First-principles data

Compound, Space group, System, Functional, Remark, Volume [Å³ per atom], experiment
Ni5In, Cmmm, spins ferromagnetic, GGA-PBEsol, -, 11.8, -
SrVB4, P6/mmm, -, MACE-MPA-0 (machine-learned potential), -, 10.2, -
PbMg2Se3, P2_1/m, -, PET-OMat-S (machine-learned potential), -, 23.9, -
Mo2InGaO8, Imm2, -, GGA-PBEsol, -, 11.3, -
Ga2SnTe, I-42d, +3% uniaxial strain along [100], PET-OMat-S (machine-learned potential), -, 31.8, -
Fe7Al, I4/mmm, +1.2% biaxial strain in the (001) plane, MEAM (force field), -, 12.1, -
Ta3Cr5, Cmmm, +3% uniaxial strain along [010], r²SCAN, -, 13.9, -
ZnV2O4, I41/amd, +1% biaxial strain in the (001) plane, GGA-PBEsol, -, 10.3, unstrained ZnV2O4 (Fd-3m): volume = 10.62 Å³/atom (diffraction)
rhodochrosite (MnCO3), R-3c, +1% uniaxial strain along [0001], r²SCAN, -, 10.3, "unstrained MnCO3 (R-3c): volume = 10.29 Å³/atom (295 K, diffraction)"
BaY2Se3, P-3m1, P-3m1 order, SevenNet-0 (machine-learned potential), -, 28.3, -
Nb, Im-3m, -, SevenNet-l3i5 (machine-learned potential), -, 18.3, volume = 17.98 Å³/atom (diffraction)
CaCoNiSn2, I-4m2, -, PET-OMat-S (machine-learned potential), -, 20.7, -
Ba4Cu8SnBiAs6, I-42m, -, r²SCAN, -, 21.0, -
B4NP2As, Pmm2, -, SevenNet-l3i5 (machine-learned potential), doubtful: it relaxed to a cell whose proportions differ from the given one's by over 8%, 10.6, -
Sc2CI2, P-3m1, -1% biaxial strain in the (0001) plane, PET-OMat-S+D3(BJ) (machine-learned potential), -, 22.2, -
Cd2LaRh, Cmcm, +3% uniaxial strain along [010], PET-OMAD-S (machine-learned potential), doubtful: it relaxed to a cell whose proportions differ from the given one's by over 8%, 22.0, -
orthorhombic KAlO2, -, -, r²SCAN, -, 14.3, "volume = 14.35 Å³/atom (300 K, diffraction)"
Cs2AlH4F, P4/mmm, -, GGA-PBEsol, -, 19.4, -
MgAg2SiTeSe3, Cm, Cm order with 50% unlike pairs, PET-OMAD-S (machine-learned potential), -, 26.3, -
Li2C2N2SeS, P1, P1 order with 56% unlike pairs, HSE, -, 22.2, -
Sr2Bi2O2Se3, C2/m, -1.5% biaxial strain in the (001) plane, HSE, -, 24.3, "unstrained Sr2Bi2O2Se3 (P21/c): volume = 24.33 Å³/atom (295 K, diffraction)"
Ta2Co3NiSi6, R3m, at 9 GPa, r²SCAN, -, 13.2, -
Y3Sc2GaN6, Pmm2, -, GGA-PBEsol, -, 12.5, -
Y5NiSe4, I4/m, -, r²SCAN, -, 23.9, -
Cd3Be5S4Se4, P3m1, -, MACE-MPA-0 (machine-learned potential), -, 20.0, -
Pb4Cd2Te5Se, C2/m, -2% biaxial strain in the (001) plane, SevenNet-l3i5 (machine-learned potential), -, 31.7, -
Ag2ZnSnOTe3, Cm, -, GGA-PBEsol, -, 26.0, -
MoCo2Ni, I-4m2, -, GGA-PBEsol, -, 11.3, -
Ti3W2Rh, I4/mmm, I4/mmm order with 56% unlike pairs, r²SCAN, -, 15.5, -
GeSe, P63/mmc, at 0.5 GPa, r²SCAN, -, 22.6, GeSe (Pnma) at ambient pressure: volume = 22.91 Å³/atom (diffraction)
CoPd5, P-62m, spins parallel, BLYP, -, 15.6, -
Sc3S2, R-3m, -1.5% biaxial strain in the (10-10) plane, r²SCAN, -, 19.3, -